Calculations on TiSi3O8 (Cmmm) with DFT (PBE) yield a volume of 8.7 Å^3/atom.

Calculations on monoclinic ordered Ta$_{0.5}$Nb$_{0.5}$N (Cm) (+2.4% uniaxial strain parallel to [001]) with DFT (PBEsol) yield a volume of 11.4 Å^3/atom.

With r2SCAN+D3(BJ), we obtain for orthorhombic WMo$_{2}$VS$_{8}$ (Imm2) (-3.6% isotropic strain within the (010) plane) a volume of 16.6 Å^3/atom.

Calculations on Cs2CaSnBr6 (P4/mmm) with rev-vdW-DF2 yield a volume of 38.8 Å^3/atom.

Calculations on trigonal ordered Cd$_{0.5}$Zn$_{0.5}$Te (P3m1) (-0.5% isotropic strain within the (0001) plane) with DFT (PBE) yield a volume of 32.3 Å^3/atom.

With PBE+U, we obtain for orthorhombic Hg$_{2}$NiOF$_{4}$ (Cmc2$_{1}$) a volume of 17.4 Å^3/atom.

In the lab, Pd (Fm-3m) shows a volume of 14.75 Å³/atom (diffraction). Calculations on hcp palladium with PET-OMat-S (machine-learned potential) yield a volume of 15.4 Å^3/atom.

With PET-MAD-S 1.6 (machine-learned potential), we obtain for AlBP2 (Cm) a volume of 17.3 Å^3/atom.

Calculations on InScO3 (R32) with DFT (PBE) yield a volume of 12.6 Å^3/atom.

Measurements on unstrained Ge (Fd-3m) find a volume of 22.64 Å³/atom (298 K, diffraction). Calculations on hexagonal-diamond Ge (P63/mmc) (+3.6% biaxial strain in the (0001) plane) with LAK yield a volume of 25.9 Å^3/atom.

With DFT (r2SCAN), we obtain for cubic AgTl$_{4}$ (Im$\bar{3}$m) (2 GPa) a volume of 29.3 Å^3/atom.

In the lab, Gd2O2Se (P-3m1) shows a volume of 17.81 Å³/atom (diffraction). Calculations on tetragonal Gd$_{2}$O$_{2}$Se (gadolinium oxyselenide) (I4/mmm) with MACE-MPA-0+D3(BJ) (machine-learned potential) yield a volume of 17.8 Å^3/atom.

With DFT (r2SCAN), we obtain for orthorhombic Sr$_{4}$Ga$_{2}$PN (Amm2) a volume of 28.6 Å^3/atom.

Calculations on KYIn2Sb2 (Pmm2) (at 3 GPa) with PET-MAD-S 1.6 (machine-learned potential) (remark: doubtful: it relaxed to a cell whose proportions differ from the given one's by over 8%) yield a volume of 27.3 Å^3/atom.

With DFT-LDA, we obtain for monoclinic CuAl$_{4}$ (C2/m) (10 GPa) a volume of 13.5 Å^3/atom.

Experiment gives MgSO4 (Cmcm) a volume of 10.96 Å³/atom (4 K, diffraction). Calculations on alpha-anhydrous magnesium sulfate with PET-OMat-S (machine-learned potential) yield a volume of 11.5 Å^3/atom.

With DFT (PBEsol), we obtain for orthorhombic PdPt$_{3}$Si$_{4}$ (Amm2) (+1% uniaxial strain parallel to [010]) a volume of 14.3 Å^3/atom.

Calculations on tetragonal RbGaCuAs$_{2}$ (P$\bar{4}$m2) (2 GPa) with DFT-LDA yield a volume of 24.0 Å^3/atom.

With PET-OMat-S (machine-learned potential), we obtain for tetragonal LaNiSi (I4$_{1}$md) (-4.5% isotropic strain within the (001) plane) a volume of 19.7 Å^3/atom.

With MEAM (force field), we obtain for orthorhombic CoCu (Pmm2) a volume of 11.6 Å^3/atom.

Calculations on orthorhombic AuCuSn$_{8}$ (C222) (-0.5% isotropic strain within the (001) plane) with optB88-vdW yield a volume of 25.4 Å^3/atom.

Calculations on monoclinic WNb$_{2}$VO$_{8}$ (Pm) (+1.5% uniaxial strain parallel to [100]) with DFT (PBEsol) yield a volume of 11.1 Å^3/atom.

With PBE+D3(BJ), we obtain for Bi2Sb2P3I3 (Cm) a volume of 30.4 Å^3/atom.

With PET-OMat-S (machine-learned potential), we obtain for wolframite-type scandium orthotantalate (5 GPa) a volume of 11.6 Å^3/atom.

When InGaO3 (P63/mmc) is measured, the volume is 11.42 Å³/atom (diffraction). Calculations on rhombohedral InGaO$_{3}$ (R$\bar{3}$) with PBE+D3(BJ) yield a volume of 11.5 Å^3/atom.

Measurements on unstrained SiO2 (P3221) find a volume of 12.55 Å³/atom (diffraction). Calculations on orthorhombic SiO$_{2}$ (silicon(IV) oxide) (Pccn) (+1% isotropic strain within the (100) plane) with Vashishta (force field) yield a volume of 13.7 Å^3/atom.

Calculations on half-Heusler ZrCoBi (+1.5% isotropic strain within the (110) plane) with CHGNet 0.3.0 (machine-learned potential) yield a volume of 20.5 Å^3/atom.

Calculations on Al2GaBNP3 (Amm2) with SevenNet-0 (machine-learned potential) yield a volume of 15.9 Å^3/atom.

With DFT (PBEsol), we obtain for rhombohedral NbMo$_{3}$ (R$\bar{3}$m) a volume of 15.8 Å^3/atom.

Calculations on tetragonal In$_{5}$GaAs$_{6}$ (P$\bar{4}$m2) (1 GPa) with SCAN yield a volume of 26.8 Å^3/atom.

In the lab, TiPd (Pm-3m) shows a volume of 16.08 Å³/atom (diffraction). With DFT (PBE), we obtain for orthorhombic TiPd martensite a volume of 15.7 Å^3/atom.

Experimentally, PtBi2 (Pa-3) has a volume of 25.08 Å³/atom (diffraction). With DFT (PBE), we obtain for cubic platinum dibismuthide a volume of 26.6 Å^3/atom.